HSE06 gives Mn₁₁GaGe₁₁BO₃₆ (No. 1) a ΔH_f of -1.86 eV per atom.
r2SCAN predicts that Ba₃Ir₄Zn₄ (No. 217) has a G-modulus of 41 GPa and a tensile modulus of 106 GPa.
r²SCAN+U gives YBi3O6 (Ia-3) a net magnetization of 0.00 Bohr magnetons per atom.
r2SCAN gives NaMn₃Ir₂As (No. 129) a largest atomic magnetic moment of 3.61 Bohr magnetons, a saturation magnetization of 0.00 T, a magnitude of the spin polarisation of the Fermi-level density of states of 0.00 % and an energy advantage of parallel spin alignment over the best alternative arrangement of -277 meV per magnetic atom.
r2SCAN gives MgTiO3 (Ibca) a ΔH_f of -3.22 eV per atom. Measurements on MgTiO3 (trigonal, R-3) find a formation enthalpy of -1572.6 kJ/mol (298 K).
r2SCAN predicts that the (11-20) surface of Sr4TiO6 (R-3c) (remark: on (11−20), C next to Sr, H to O and Sr) has a dissociative adsorption barrier of gas-phase CH₄ (r2SCAN) of 0.60 eV, a r2SCAN activation energy for dissociation of adsorbed CH₄ of 0.78 eV and a r²SCAN transition state energy for dissociative chemisorption of CH₄ of 0.60 eV.
the study of a defect (r²SCAN, against HSE06's band edges) gives As on Se's site in La4O4TeSe (P-3m1) a defect formation energy for a midgap Fermi level, minimized over the allowed atomic chemical potentials of -0.16 eV.
r²SCAN+rVV10 gives Hg₂TlI (No. 139) a net magnetization of 0.00 Bohr magnetons per atom.
r2SCAN predicts that PaSiSe (No. 139) has an area-averaged γ of the equilibrium crystal shape (ECS) of 0.72 J/m², an area fraction of the dominant facet family in the Wulff shape of 57 %, a Wulff shape flatness of 2.78, an elongation of the Wulff shape of 1, a sphericity of the equilibrium crystal shape of 0.77 and a 5 nm particle formation energy of -0.958 eV per atom.
HSE06 gives LaTiSbO6 (P312) a calculated band gap of 4.69 eV.
HSE06 predicts that Ca₂As₇I (No. 198) has a calculated direct band gap of 1.92 eV.
r²SCAN+rVV10 predicts that Pt₁₄Te₂₅ (No. 143) has a bulk modulus B of 67 GPa.
r²SCAN+D4 gives GeSiSe₃ (No. 12) a G-modulus of 16 GPa and a tensile modulus of 38 GPa.
r²SCAN+rVV10 predicts that CsScSe₂ (No. 166) has a density ρ of 4.85 g/cm^3, an energy relative to the most stable decomposition products of -28 meV/atom and a cohesive energy E_c of 4.46 eV per atom.
r²SCAN+rVV10 gives a (112̄0) slab of ordered In₀.₅Ga₀.₅Te (No. 160) a surface formation energy of 0.62 J/m².
HSE06 gives Ta₂O₅ (No. 71) an atomic volume of 19.9 Å^3/atom. In experiments on Ta2O5 (Pmmm), the volume is 12.73 Å³/atom (diffraction).
HSE06 gives GaSiTe (No. 166) a calculated direct band gap of 1.62 eV and a calculated band gap with SOC of 1.08 eV.
r2SCAN gives langbeinite K₂Mg₂(SO₄)₃ a density ρ of 2.82 g/cm^3, an energy relative to the most stable decomposition products of -28 meV/atom and a cohesive energy E_c of 4.65 eV per atom. As measured, K2Mg2(SO4)3 (P213) has a density of 2.83 g/cm³ (langbeinite, specific gravity).
PBEsol predicts that Cs2Mg2RhSb3O12 (P-4) has a density ρ of 5.02 g/cm^3 and an energy relative to the most stable decomposition products of -10 meV/atom.
r2SCAN gives Sc₄ZrN₅ (No. 194) a ΔH_f of -2.13 eV per atom.
HSE06 gives ZrSnN2 (R3m) a calculated direct band gap of 2.50 eV, a calculated band gap with SOC of 1.71 eV, a density ρ of 5.94 g/cm^3 and an energy relative to the most stable decomposition products of 351 meV/atom.
r2SCAN predicts that Co₄AlGe₃ (No. 146) has an average vacancy-set energy of 0.59 eV.
r2SCAN predicts that Pd₂SiSb (No. 11) has an atomic volume of 17.9 Å^3/atom.
the study of adsorption in HSE06+D4 (starting from r²SCAN's structures) gives the (0001) surface of MnAs2O6 (P-31m) (slab: large) a HSE06-D4 E_ad of H of 0.64 eV.
r2SCAN predicts that a (013) slab of FeCo₂Si₃ (No. 19) has a work function φ of 5.08 eV.
r2SCAN gives Ni16Ge15Sb (Pm) a G-modulus of 60 GPa and a tensile modulus of 157 GPa.
PBEsol gives Sc₂BeAs (No. 59) a bulk modulus B of 79 GPa.
r²SCAN+rVV10 gives ZnBe₂O₃ (No. 44) a ΔH_f of -2.52 eV per atom.
r2SCAN gives Hf₄N₃ (No. 160) a ΔH_f of -1.64 eV per atom.
r²SCAN, harmonic predicts that La₄Cu₂Te₃ (No. 12) has a lowest zone-center optical phonon frequency from r2SCAN (imaginary modes shown as negative) of 33 cm⁻¹, a highest zone-centre mode frequency from r²SCAN, neglecting LO–TO splitting of 168 cm⁻¹, a lowest cell-doubling phonon frequency (r2SCAN, negative if imaginary) of 11 cm⁻¹, a most negative vibrational frequency with the r2SCAN meta-GGA (0 if all frequencies are real) of 0 cm⁻¹, a highest lattice vibrational frequency from the r2SCAN meta-GGA of 173 cm⁻¹ and a centre of gravity of the r²SCAN vibrational density of states of 103 cm⁻¹.
r2SCAN predicts that Zr₃InC (No. 221) has a G-modulus of 81 GPa and a tensile modulus of 203 GPa.
r2SCAN gives a (103) slab of Pt₃Sb (No. 139) a work function φ of 4.62 eV.